Computed values

crystal  symmetry  system  method  remark  calculated band gap [eV]  experiment
ZnTe (zinc telluride)  F-43m  -  PBE  -  1.07  band gap 2.26 eV (bulk)
LaYO3 (lanthanum yttriate)  P3m1  (11-20) surface, 7.6 Å film  HSE06@PBE  -  4.28  -
ferroelectric lithium metatantalate  R3c  -  HSE06@PBE  -  5.65  band gap 4.7 eV
intermetallic Ca2Au2Pb  P4/mbm  (100) surface, 11.9 Å film  revPBE  -  0.00  -
GeBi2Te4  R3m  sheet, 2 layers  HSE06  doubtful: the step to a band edge, which was taken from another method's bands, may not hold here  0.00  bulk GeBi2Te4 (trigonal, R-3m): band gap 0.19 eV
InGaSSe  P6_3mc  2D form, 2 layers  HSE06@PBE  -  1.98  -
intermetallic Co2CuAl  -  thin (001)-oriented layer, about 8 Å thick (on the ordered crystal's own axes)  WC  -  0.00  -
alpha-quartz germanium(IV) oxide  -  -  HSE06@PBE  -  5.29  band gap 6.6 eV (hexagonal, quartz type)
PaSO  F-43m  (110) surface, 6.3 Å film  r2SCAN  -  0.00  -
WMoGe2Si2  Cmmm  (010) surface, 4.0 Å film  PBE  -  0.00  -
intermetallic TlPb  -  thin (11-20)-oriented layer, about 10 Å thick ({110} on the underlying cubic axes), with In for the outermost Pb  PBE  -  0.00  -
alpha-NaFeO2-type SrHfN2  R-3m  (11-20) surface, 8.2 Å film  HSE06@PBE  -  1.48  -
In2AlAsSb2  Imm2  (010) surface, 6.6 Å film  PBEsol  -  0.23  -
Ti3Co2NiSiGe2  Pm  -  vdW-DF-cx  -  0.00  -
ThAgPO  -  thin (100)-oriented layer, about 8 Å thick (on the ordered crystal's own axes), with Sn for the outermost Th  HSE06  -  0.00  -
GaAlPSb  R3m  (11-20) surface, 8.3 Å film  HSE06@PBE  -  1.50  -
ZrSiC2  P6_3mc  (10-10) surface, 8.8 Å film  PBE  -  0.47  -
magnesium zinc oxide (MgZnO2)  P4/mmm  (110) surface, 10.6 Å film  HSE06@PBE  -  3.01  Mg0.5Zn0.5O (alloy): band gap 4.5 eV (film, metastable solid solution)
PbSeO3 (lead(II) selenite)  P2_1/m  -  PBE  -  2.82  band gap 3.17 eV
indium gallium aluminum nitride (In2Ga3Al3N8)  Pm  -  HSE06@PBE  -  2.64  -
Cd3Te2Se  Cm  -  HSE06@PBE  -  1.04  -
ScGe2SbS5  P3m1  sheet, 1 layer  HSE06  -  1.10  -
CuAu-ordered InGaP2  P-4m2  -  GW (G0W0@PBEsol)  -  1.57  Ga0.5In0.5P (alloy, F-43m): band gap 1.85 eV (direct)
CuGaSeTe  Cc  -  PBE  -  0.20  CuGaSeTe (I-42d): band gap 1.5 eV (film, optical transmittance and reflectance)
GaAl3Sb2As2  Amm2  -  r2SCAN+D3(BJ)  -  0.81  -
rubidium sodium lithium oxide (RbNaLi2O2)  Pmn2_1  -  HSE06@PBE  -  3.11  -
orthorhombic stannous selenide  Pnma  2D form, 3 layers  HSE06  -  1.24  SnSe (alpha phase monolayer, staggered black-phosphorus type, Pnma): band gap 2.12 eV (monolayer, film, 4.2 K, scanning tunneling spectroscopy)
PbSiGe2  R3m  (11-20) surface, 10.4 Å film  LDA  -  0.00  -
Ga3PBi2  Imm2  -  LDA  -  0.00  -
HfTiO4 (hafnium titanate)  P2_12_12  -  RPBE  -  2.67  HfTiO4 (orthorhombic, Pbcn): optical gap 3.42 eV (film, annealed, indirect allowed transition, XPS Hf:Ti 0.38:0.62, optical absorption)
gallium aluminum oxide (GaAlO3)  R3c  (11-20) surface, 7.3 Å film  PBEsol  -  2.26  GaAlO3 (alloy, R-3c): band gap 6.45 eV (film, XPS energy-loss onset)
HfGe3Si4O16  P1  -  PBE  -  4.48  -